First-principles data

Calculations on tetragonal cesium tetrachloroplatinate (P4/mmm, tetragonal) with HSE06 yield a theoretical widest gap near the Fermi level of 3.631 eV and a theoretical gap between filled and empty levels of 3.631 eV.

With HISS, we obtain for orthorhombic strontium stannate (Imma, orthorhombic) a theoretical widest gap near the Fermi level of 4.818 eV and a theoretical gap between filled and empty levels of 4.818 eV. Experimentally, SrSnO3 (Pnma) has a band gap of 3.9 eV (powder, 295 K, UV-Vis-NIR reflectance).

With r2SCAN, we obtain for orthorhombic InAl$_{2}$P$_{2}$Sb (Imm2, orthorhombic) a theoretical widest gap near the Fermi level of 0.899 eV and a theoretical gap between filled and empty levels of 0.899 eV.

Calculations on neutral P on the In site (site 4 of 6) in rhombohedral ordered In$_{0.75}$Al$_{0.25}$P$_{0.875}$Sb$_{0.125}$ (R3m, rhombohedral) (48-atom cell) with HSE06 yield a theoretical widest gap near the Fermi level of 0.837 eV and a theoretical gap between filled and empty levels of 0.837 eV.

With HSE06, we obtain for Tl incorporated on the In sublattice in hexagonal Na$_{3}$Ca$_{3}$InP$_{4}$ (P6$_{3}$mc, hexagonal) (1 in 4) a theoretical widest gap near the Fermi level of 1.512 eV and a theoretical gap between filled and empty levels of 1.512 eV.

Calculations on a neutral Al vacancy defect in rhombohedral Sc$_{3}$Al$_{3}$WO$_{12}$ (R3, rhombohedral) (38-atom cell) with evGW0@r²SCAN yield a theoretical widest gap near the Fermi level of 3.551 eV and a theoretical gap between filled and empty levels of 3.551 eV.

With DSH, we obtain for a neutral O vacancy (site 2 of 8) in SiO2 (P1) (24-atom cell) a theoretical widest gap near the Fermi level of 9.342 eV and a theoretical gap between filled and empty levels of 9.342 eV. Experiment gives undoped SiO2 (phase not stated) a band gap of 9.0 eV (indirect).

With GW (G₀W₀@HSE06), we obtain for a neutral O vacancy defect (site 4 of 8) in rhombohedral MgAl$_{10}$O$_{16}$ (R3m, rhombohedral) (27-atom cell) a theoretical widest gap near the Fermi level of 5.261 eV and a theoretical gap between filled and empty levels of 5.261 eV.

With r²SCAN+D3(BJ), we obtain for Pd substituting for Mg in MgSiO3 post-perovskite (Cmcm) (1 in 12) (remark: doubtful) a theoretical widest gap near the Fermi level of 2.704 eV. In experiments on undoped MgSiO3 (enstatite, Pbca), the band gap is 8.8 eV (300 K, normal-incidence specular reflectance).

With HSE06+D3(BJ), we obtain for Cl incorporated on the F sublattice (next to 1 Au) in monoclinic CuAuF$_{5}$ (C2/c, monoclinic) (1 in 20) a theoretical widest gap near the Fermi level of 3.065 eV, a theoretical gap between filled and empty levels of 3.065 eV, a net spin moment of the cell of 4 μB and a largest spin moment on one atom of 0.836 μB.

Calculations on Se incorporated on the Br sublattice (4-fold site) in orthorhombic cesium lead bromide (Cmcm, orthorhombic) (1 in 18) with r²SCAN-L yield a theoretical widest gap near the Fermi level of 2.360 eV and a theoretical gap between filled and empty levels of 0.000 eV.

With r²SCAN0, we obtain for Mn incorporated on the Cd sublattice in tetragonal MgCdHgTe$_{3}$ (P-4m2, tetragonal) (1 in 4) a theoretical widest gap near the Fermi level of 2.138 eV, a theoretical gap between filled and empty levels of 2.138 eV, a net spin moment of the cell of 5 μB and a largest spin moment on one atom of 4.542 μB.

Calculations on a neutral O vacancy defect (site 2 of 5) in monoclinic Sn$_{3}$GeO$_{5}$ (P2$_{1}$, monoclinic) (36-atom cell) with HISS yield a theoretical widest gap near the Fermi level of 2.370 eV and a theoretical gap between filled and empty levels of 2.370 eV.

Calculations on As substituting for S (site 1 of 2) in SrGa2S4 (Cccm) (1 in 32) with HSE06 yield a theoretical widest gap near the Fermi level of 1.868 eV, a theoretical gap between filled and empty levels of 1.451 eV, a net spin moment of the cell of 1 μB and a largest spin moment on one atom of 0.420 μB. Measurements on undoped SrGa2S4 (orthorhombic, Fddd) find a band gap of 4.4 eV.

With r2SCAN, we obtain for monoclinic ordered In$_{0.125}$Al$_{0.875}$As$_{0.875}$Sb$_{0.125}$ (Cm, monoclinic) a theoretical widest gap near the Fermi level of 1.506 eV and a theoretical gap between filled and empty levels of 1.506 eV.

With HISS, we obtain for Hg incorporated on the Cd sublattice (site 4 of 7) in rhombohedral Cd$_{7}$Se$_{2}$Te$_{5}$ (R3m, rhombohedral) (1 in 21) a theoretical widest gap near the Fermi level of 1.280 eV and a theoretical gap between filled and empty levels of 1.280 eV. Experimentally, Cd7Se2Te5 (alloy, F-43m) has a band gap of 1.39 eV (film, 295 K, band-edge).